We ran OFR2 on Mn3Sn intermetallic (space group Fm-3m, cubic) (-1.5% uniaxial strain along [001]) (remark: not the ground state) and found that its density of states within about 0.2 eV of the Fermi level is 0.716 states/eV per atom, its mean Fermi velocity is 2.329 10⁵ m/s, its spin polarisation near the Fermi level is 48.01 %, its largest spin moment on one atom is 3.048 μB, its energy relative to the unstrained cell is -0.316 meV/atom and its uniaxial stress, positive in tension is -0.309 GPa. When unstrained Mn3Sn (P63/mmc) is measured, the ordered moment is 2.54 μB (single crystal, for Mn, single-crystal neutron diffraction at 300 K). We ran PBEsol on Ti8Cr intermetallic (space group I4/mmm, tetragonal) and found that its density of states within about 0.2 eV of the Fermi level is 1.830 states/eV per atom. When F6 N1 O2 Pt1 (space group Cmmm, orthorhombic) is calculated with rev-vdW-DF2, the density of states within about 0.2 eV of the Fermi level is 0.708 states/eV per atom, the spin polarisation near the Fermi level is -71.44 % and the largest spin moment on one atom is 0.454 μB. When B4 Ga1 N1 P4 (space group R3m, rhombohedral) is calculated with r2SCAN, the density of states within about 0.2 eV of the Fermi level is 0.108 states/eV per atom. When W2Si (tungsten silicide) (space group P-31m, trigonal) is calculated with LDA, the density of states within about 0.2 eV of the Fermi level is 0.397 states/eV per atom. We ran PBEsol on Ta4VWMn2 intermetallic (space group P4/mmm, tetragonal) (+3% biaxial strain in the (001) plane, other dimensions held) and found that its density of states within about 0.2 eV of the Fermi level is 0.749 states/eV per atom, its energy relative to the unstrained cell is 44.07 meV/atom and its mean in-plane stress, positive in tension is 14.82 GPa. We ran PBEsol on HfZrCoSi2 (hafnium zirconium cobalt silicide) (space group I-4m2, tetragonal) and found that its density of states within about 0.2 eV of the Fermi level is 0.820 states/eV per atom, its spin polarisation near the Fermi level is 30.97 %, its largest spin moment on one atom is 0.756 μB, its magnetocrystalline anisotropy per volume (positive for an easy axis) is 0.603 MJ/m³, its orbital moment of the most magnetic element is 0.035 μB and its shear modulus (Hill average) is 38.40 GPa. When CrSn3 intermetallic (space group I4/mmm, tetragonal) is calculated with PBEsol, the density of states within about 0.2 eV of the Fermi level is 0.511 states/eV per atom, the spin polarisation near the Fermi level is 12.22 % and the largest spin moment on one atom is 3.978 μB. When Co2Ir intermetallic (space group I4/mcm, tetragonal) is calculated with HSE06, the density of states within about 0.2 eV of the Fermi level is 0.448 states/eV per atom, the spin polarisation near the Fermi level is -34.61 % and the largest spin moment on one atom is 2.324 μB. When Fe7Ni intermetallic (space group Cmmm, orthorhombic) is calculated with r2SCAN, the density of states within about 0.2 eV of the Fermi level is 0.724 states/eV per atom, the spin polarisation near the Fermi level is -60.50 % and the largest spin moment on one atom is 2.716 μB. We ran PBEsol on Heusler Co2MnGa (space group Fm-3m, cubic) (-1.6% uniaxial strain along [110]) and found that its density of states within about 0.2 eV of the Fermi level is 0.549 states/eV per atom, its mean Fermi velocity is 1.898 10⁵ m/s, its spin polarisation near the Fermi level is 75.92 %, its largest spin moment on one atom is 2.648 μB, its magnetocrystalline anisotropy (positive for an easy axis) is -0.008 meV/atom and its magnetocrystalline anisotropy per volume (positive for an easy axis) is -0.115 MJ/m³. Measurements on unstrained Co2MnGa (L21, Fm-3m) find an ordered moment of 3 μB (for Mn). We ran v2-sregTM on Au2In3Sb2 (space group Fmm2) and found that its density of states within about 0.2 eV of the Fermi level is 0.427 states/eV per atom. When S1 Se3 Te2 Zr3 (space group P3m1, trigonal) is calculated with LDA+SOC, the density of states within about 0.2 eV of the Fermi level is 0.258 states/eV per atom. We ran PBEsol on Nb4ZnAlC2 (niobium zinc aluminum carbide) (space group P-6m2, hexagonal) and found that its density of states within about 0.2 eV of the Fermi level is 0.448 states/eV per atom. We ran r2SCAN on Y2Sc2BiSe3 (yttrium scandium bismuth selenide) (space group Cmmm, orthorhombic) (on the lattice of Y2Sc2BiTe3) and found that its density of states within about 0.2 eV of the Fermi level is 0.605 states/eV per atom. When Pt3Ni4Cu intermetallic (space group I4/mmm, tetragonal) (at 5 GPa) is calculated with HSE06, the density of states within about 0.2 eV of the Fermi level is 0.394 states/eV per atom, the spin polarisation near the Fermi level is -38.71 % and the largest spin moment on one atom is 0.951 μB. When MgHg3S2Se2 (space group R3m) is calculated with OFR2, the density of states within about 0.2 eV of the Fermi level is 0.423 states/eV per atom. When HfTaS3Se (space group Cm) is calculated with HLE17, the density of states within about 0.2 eV of the Fermi level is 0.411 states/eV per atom. We ran vdW-DF3-opt1 on CuIn5 intermetallic (space group P4/mmm, tetragonal) (-3% biaxial strain in the (100) plane) and found that its density of states within about 0.2 eV of the Fermi level is 0.430 states/eV per atom, its energy relative to the unstrained cell is 9.629 meV/atom and its mean in-plane stress, positive in tension is -1.960 GPa. When SrPdPb3 (space group I4mm) (on the lattice of SrPdSn3) is calculated with PBEsol (remark: doubtful), the density of states within about 0.2 eV of the Fermi level is 0.314 states/eV per atom. When zinc arsenide (Zn3As2) (space group R-3c, rhombohedral) is calculated with WC, the density of states within about 0.2 eV of the Fermi level is 0.050 states/eV per atom. We ran AM05 on Ge2 Mo1 Si4 Ti2 (space group C222, orthorhombic) (+1.5% biaxial strain in the (100) plane, other dimensions held) and found that its density of states within about 0.2 eV of the Fermi level is 0.320 states/eV per atom. When tantalum hemicarbide (Ta2C) (space group I4/mcm, tetragonal) is calculated with rev-vdW-DF2, the density of states within about 0.2 eV of the Fermi level is 0.445 states/eV per atom. We ran BLYP on FeNi5Pd (space group Imm2) and found that its density of states within about 0.2 eV of the Fermi level is 1.248 states/eV per atom, its spin polarisation near the Fermi level is -75.87 % and its largest spin moment on one atom is 2.760 μB. When Ti2Ni2Zn3 (space group C2/m) is calculated with vdW-DF-cx, the density of states within about 0.2 eV of the Fermi level is 0.644 states/eV per atom. When CuAl2-type AgIn2 (+1.5% uniaxial strain along [001], other dimensions held) is calculated with LDA, the density of states within about 0.2 eV of the Fermi level is 0.378 states/eV per atom. When ZrTi4Ir (space group C2/m) (+2.25% biaxial strain in the (001) plane, other dimensions held) is calculated with PBEsol, the density of states within about 0.2 eV of the Fermi level is 1.206 states/eV per atom, the energy relative to the unstrained cell is 14.44 meV/atom and the mean in-plane stress, positive in tension is 6.488 GPa. When SrCuBi intermetallic (space group P-6m2, hexagonal) is calculated with MS-PBEl, the density of states within about 0.2 eV of the Fermi level is 0.272 states/eV per atom and the mean Fermi velocity is 3.917 10⁵ m/s. When Hf3Pt2NiAl3 (space group P-62m) (+0.8% uniaxial strain along [0001]) is calculated with PBEsol, the density of states within about 0.2 eV of the Fermi level is 0.301 states/eV per atom, the energy relative to the unstrained cell is 0.421 meV/atom and the uniaxial stress, positive in tension is 0.830 GPa. When ZrTi5AlAs2 (space group Amm2) is calculated with r2SCAN, the density of states within about 0.2 eV of the Fermi level is 0.399 states/eV per atom. When purple plague (AuAl2) (space group Fm-3m) is calculated with LDA, the density of states within about 0.2 eV of the Fermi level is 0.302 states/eV per atom and the mean Fermi velocity is 10.92 10⁵ m/s. When Pd7Hg (space group Fm-3m) is calculated with WC (remark: doubtful), the density of states within about 0.2 eV of the Fermi level is 1.619 states/eV per atom.